DFT results

When BaS3 (P-421m) is measured, the band gap is 2.51 eV (nanostructure, diffuse reflectance). At the LDA level, orthorhombic BaS₃ (#63) shows a calculated band gap of 0.54 eV.
Experiment gives Pt3Mg (P4/mmm) a volume of 14.00 Å³/atom (diffraction). At the optB86b-vdW level, Pt3Mg (Pm-3m) shows a cell volume per atom of 15.3 A^3/atom.
At the r2SCAN level, trigonal In₂Se (#164) shows a cell volume per atom of 27.4 A^3/atom.
According to r2SCAN, tetragonal SnGaMg₂ (#139) (same cell size and shape as Mg₂AlSn) has an electron-phonon resistivity at 300 K of 9.1 μΩ·cm.
At the PET-OMAD-S (machine-learned potential) level, orthorhombic WMo₃Nb₆ (#38) shows an enthalpy of formation of -0.09 eV atom⁻¹.
According to PBEsol on HSE06 bands+SOC, rhombohedral ZnMgSeTe (#160) (-1.6% biaxial strain parallel to (0001)) has an isotropic average of the electron mobility at room temperature of 576.6 cm2/V·s, a mean μe in the strained plane at room temperature of 566.5 cm2/V·s, an electron mobility μe normal to the strain plane at room temperature of 596.8 cm2/V·s, a μp at room temperature (isotropic average) of 116.7 cm2/V·s, an average hole drift mobility in the plane of strain at room temperature of 169.4 cm2/V·s and a hole mobility perpendicular to the strained plane at room temperature of 11.31 cm2/V·s.
Experimentally, SrF2 (Fm-3m) has a density of 4.24 g/cm³ (theoretical full density). According to r2SCAN, Ni2In-type SrF₂ has a crystal density of 4.972 g cm⁻³, a mean nearest-neighbour distance of 2.513 angstrom, a lattice constant a of 4.125 angstrom, a c lattice constant of 5.693 angstrom and a minimum Sr–neighbor distance d_min of 2.382 angstrom.
According to PBEsol, BeZnTe2 (P3m1) (-1.5% biaxial strain in the (0001) plane) has a cell volume per atom of 24.4 A^3/atom.
At the PBEsol level, tetragonal Au₂IrHf (#123) shows a softest optical mode frequency at q = 0 (negative if unstable) of 86.52 cm^-1, a basal-plane resistivity due to electron-phonon scattering at room temperature of 25.93 μΩ·cm, a phonon contribution to the c-axis resistivity at room temperature of 72.16 μΩ·cm, an electron-phonon coupling strength λ of 0.434 and an electron MFP at room temperature of 4.719 nm.
At the LDA level, monoclinic Lu₂YLa₃Se₃S₃ (#8) shows a D(E) averaged from about 0.4 eV below to about 0.4 eV above EF of 0.478 states/eV per atom.
According to PBEsol, beta-MoGe₂ (uniaxial [100] strain of -3.6%) (remark: without LO-TO splitting) has a maximum zone-center phonon frequency (no LO-TO splitting) of 264 cm^-1.
According to r2SCAN, orthorhombic V₃Ge₂Sn (#44) (remark: doubtful) has a cell volume per atom of 18.8 A^3/atom.
At the HSE06 level, tetragonal TaScCa₂O₆ (#123) shows a crystal density of 5.199 g cm⁻³, a mean nearest-neighbour distance of 2.135 angstrom, a lattice constant a of 5.666 angstrom, a c lattice constant of 4.000 angstrom and a ⟨dNN⟩ (Ca site, 12-fold coordination) of 2.832 angstrom.
According to CHGNet 0.3.0 (machine-learned potential), tetragonal MnScAsO (#129) (+1% biaxial strain parallel to (001)) has a cell volume per atom of 15.9 A^3/atom.
According to HSE06, Cu2Ga2SeTe3 (C2) (-3.6% biaxial strain in the (001) plane) has a lattice constant a of 12.69 angstrom, a length of lattice vector b of 5.758 angstrom, a c lattice constant of 6.121 angstrom, a crystal density of 6.008 g cm⁻³, a mean nearest-neighbour distance of 2.472 angstrom and a minimum distance from Te to its nearest neighbors of 2.543 angstrom.
At the PET-MAD-S 1.6 (machine-learned potential) level, tetragonal AgMgF₄ (#140) (remark: without LO-TO splitting) shows a maximum zone-center phonon frequency (no LO-TO splitting) of 492 cm^-1.
According to MACE-MPA-0 (machine-learned potential), orthorhombic Ag₄Au₃ (#71) (remark: without LO-TO splitting) has a maximum zone-center phonon frequency (no LO-TO splitting) of 137 cm^-1.
At the r2SCAN level, tetragonal Sn₂ZnBeAs₄ (#82) (remark: doubtful) shows a direction-averaged lattice contribution to the thermal conductivity at room temperature of 18.08 W m-1 K-1, a lattice thermal conductivity perpendicular to the c axis at room temperature of 18.54 W m-1 K-1, a phonon thermal conductivity along the c-axis at room temperature of 17.17 W m-1 K-1 and a Tr(κL)/3 at room temperature with zero isotopic mass variance of 19.11 W m-1 K-1.
At the LDA level, orthorhombic Cu₃Ru₃W₂ (#38) shows a D(E) averaged from about 0.2 eV below to about 0.2 eV above EF of 0.665 states/eV per atom.
At the r2SCAN level, monoclinic In₃Y₆PN₂ (#12) shows a cell volume per atom of 22.8 A^3/atom.
According to MACE-MPA-0+D3(BJ) (machine-learned potential), rhombohedral HfSeH₂ (#166) (-3% biaxial strain parallel to (0001)) has a softest optical mode frequency at q = 0 (negative if unstable) of 49.36 cm^-1.
At the TM level, tetragonal GaIn₅S₈ (#82) (P = 8 GPa) (remark: doubtful: it relaxed to a cell whose proportions differ from the given one's by over 8%) shows a D(E) averaged from about 0.4 eV below to about 0.4 eV above EF of 0.291 states/eV per atom.
At the PBEsol level, orthorhombic Au₂Pd₃V (#65) (same cell size and shape as TiPd₃Au₂) shows a total magnetic moment per atom of 0.23 Bohr magnetons per atom.
Measurements on In0.5Ga0.5N (alloy, wurtzite, P63mc) find a band gap of 1.75 eV (film, 295 K, optical absorption). At the B1WC level, InGaN2 (P3m1) (at 1.5 GPa) shows a calculated Eg^dir of 1.503 eV.
At the HSE06 level, monoclinic InCd₂NaSe₃S (#8) shows an enthalpy of formation of -0.84 eV atom⁻¹.
According to r2SCAN+D4, rhombohedral Mg₂SCl₂ (#166) has an enthalpy of formation of -2.03 eV atom⁻¹.
According to PBEsol, trigonal Y₂CN₂O₂ (#164) (shear strain of +6.75% between the [112̄0] and [11̄00] directions) has a calculated Eg^dir of 3.847 eV.
At the PBEsol level, tetragonal SnAl₄Pt (#123) shows a softest optical mode frequency at q = 0 (negative if unstable) of 79.22 cm^-1.
According to PBEsol, monoclinic NbBiO₄ (#15) (+1% biaxial strain parallel to (001)) has an elastic strain energy of 1.398 meV per atom and a mean biaxial stress (tension positive) of 1.641 GPa.
According to HSE06+D3, B2Cl3I3 (P-6) (at 1 GPa) has a (V − V0)/V0 of -16.69 %.
At the HSE06 level, monoclinic WTa₂O₈ (#8) (+2.25% biaxial strain parallel to (001)) shows a calculated band gap of 2.62 eV.
According to HISS, rhombohedral Mn₄HgS₂Te₃ (#160) (same cell size and shape as HgZn₄S₂Te₃) has a largest local spin magnetic moment μ_spin of 4.592 Bohr magnetons.